| Formula | Space group | Case | Theory | Remark | Result | lab value |
|---|---|---|---|---|---|---|
| CClN | I4mm, No. 107 | P = 1.5 GPa | HSE06+BSE | - | binding energy of the lowest direct exciton 2.947 eV; energy of the lowest bright exciton 4.781 eV; refractive index at 589 nm with excitons 1.729 | - |
| Ag2MnCl4 | I-4 | - | PBEsol | - | calculated band gap 1.58 eV | - |
| GaAlNSb | Pmc21 | - | SCAN | doubtful: it includes the strain energy of another functional's geometry | formation energy -0.29 eV/atom | - |
| HfTi2PdNi3P4 | Pm | at 8 GPa | SCAN | - | density of states within about 0.4 eV of the Fermi level 0.318 states/eV per atom | - |
| CaCu5-type YCo₅ | - | under uniaxial strain of +2% in the [112̄0] direction | SevenNet-0 (machine-learned potential) | - | volume 13.9 Å³/atom | unstrained YCo5 (P6/mmm): volume = 13.88 Å³/atom (diffraction) |
| VO | F4̄3m, No. 216 | - | r2SCAN+SOC | not the ground state | density of states within about 0.4 eV of the Fermi level 0.480 states/eV per atom; largest spin moment on one atom 2.097 μB; largest orbital moment on one atom, in size 0.019 μB; energy relative to the R-3m structure -122.3 meV/atom | - |
| CdZn₄Se₃Te₂ | Cm, No. 8 | - | HSE06 | - | calculated band gap 1.71 eV | - |
| GeBi₂Te₄ | I4̄m2, No. 119 | - | HSE06 | - | calculated band gap 0.17 eV | GeBi2Te4 (R-3m): band gap = 0.23 eV |
| BaVO₃ | Pm3̄m, No. 221 | under uniaxial strain of -1.5% in the [111] direction | PBEsol | doubtful | largest spin moment on one atom 0.260 μB | - |
| Lu₃As₂Se | P3̄m1, No. 164 | - | r2SCAN | - | density of states within about 0.2 eV of the Fermi level 0.226 states/eV per atom | - |
| Ga4AlN2As3 | R3m | - | PBEsol | - | formation energy -0.21 eV/atom | - |
| Ba₂MgF₆ | I4/mmm, No. 139 | - | HSE06 | - | formation energy -3.92 eV/atom | - |